Computed values

| Compound | Symmetry | Case | Theory | Remark | Result | experiment |
|---|---|---|---|---|---|---|
| Cu3AgIn4Te8 | R3m | - | PET-MAD-S 1.6 (machine-learned potential) | - | C44 12.32 GPa; maximum phonon frequency at Γ (simulation cell) 194.6 cm^-1; mixing energy relative to CuInTe2 and AgInTe2 in the R3m structure -0.278 meV/atom; Poisson's ratio from the Hill-averaged bulk and shear moduli 0.333; polycrystalline longitudinal sound velocity 3.268 km/s; v_t (polycrystal) 1.635 km/s | - |
| ordered WGe0.25Si1.75 | P4mm | gallium-on-silicon substitution (GaSi) (site 4 of 5), sublattice concentration 1/28 | HSE06 | - | N(E) within ~0.4 eV of E_F 0.119 states/eV per atom | - |
| In5P4Sb | Cm | - | PBE0+SOC | - | computed largest energy gap near the Fermi level 1.258 eV; computed energy separation between the highest filled and lowest empty states 1.258 eV | - |
| NaYSSe | R3m | (11-20) facet, film 6.0 angstroms in thickness | HSE06 | - | surface formation energy 0.89 J/m2 | - |
| ZnCr2SnO6 | R3 | nitrogen-on-oxygen substitution (NO) (site 2 of 2), sublattice concentration 1/24 | r²SCAN | doubtful | computed largest energy gap near the Fermi level 1.193 eV | - |
| CdSn4Se5 | I4/m | (110) facet, film 13.2 angstroms in thickness | HISS | - | computed minimum direct band gap 1.281 eV | - |
| Mg4NiAu2 | R-3m | (10-10) facet, film 3.9 angstroms in thickness | HSEsol | - | N(E) within ~0.2 eV of E_F 0.343 states/eV per atom | - |
| NbAgIn2 | P4/mmm | Li substituting for Ag, 1 in 8 | PBEsol | - | N(E) within ~0.4 eV of E_F 0.393 states/eV per atom | - |
| Cs2ZrI3Cl3 | Fmm2 | tellurium-on-chlorine substitution (TeCl) (site 2 of 2), 8.33% Te doping | SCAN | - | total magnetization of the cell 1 μ_B; highest spin magnetic moment among all atomic sites 0.426 μ_B | - |
| H3OBr | - | two-dimensional structure | HISS | doubtful | ionization potential (IP) 8.95 eV | - |
| AuGaSe2 | Pna21 | - | r²SCAN | - | cell volume per atom 25.2 Å^3/atom | - |
| TaMnPt2 | I4/mmm | (100) surface, 7.7 Å film | HSE06 | - | computed E_gap 0.00 eV | - |
| AlB2N3 | Pm | - | rev-vdW-DF2 | - | computed largest energy gap near the Fermi level 3.300 eV; computed energy separation between the highest filled and lowest empty states 3.300 eV | - |
| LaSe2 | Immm | (100) facet, film 4.3 angstroms in thickness | GW (G₀W₀@r2SCAN) | - | computed E_gap 3.95 eV | LaSe2 (P21/c): band gap 1.06 eV (film, optical transmission) |
| Ag3AuAl4O8 | Imm2 | - | r²SCAN | - | cell volume per atom 11.0 Å^3/atom | - |
| MnVP2O8F2 | P-1 | neutral interstitial oxygen (O_i), 28-atom supercell | PBEsol | - | computed largest energy gap near the Fermi level 0.586 eV; computed energy separation between the highest filled and lowest empty states 0.586 eV | - |